crystal & space group & case & method & result & experimental value \\
\hline
lanthanum scandium oxide LaScO$_{3}$ & P2$_{1}$/m, #11 & (001)-oriented surface, slab thickness = 6.4 Å & LDA & computed minimum direct band gap 3.390 eV & bulk LaScO3 (Pnma): band gap = 6.0 eV (onset of optical conductivity) \\
marrite (AgPbAsS$_{3}$) & - & (001)-oriented surface, slab thickness = 3.6 Å & TASK & computed minimum direct band gap 2.567 eV & - \\
In2Ga4Te5Se & Cm & sheet, 2 layers & HSE06+D3(BJ) & computed minimum direct band gap 1.958 eV; hole effective mass (harmonic mean over directions) 0.599 m_e & - \\
aluminum niobium oxide AlNbO$_{4}$ & P2/c, #13 & (001)-oriented surface, slab thickness = 12.2 Å & HSE03 & computed minimum direct band gap 4.123 eV & - \\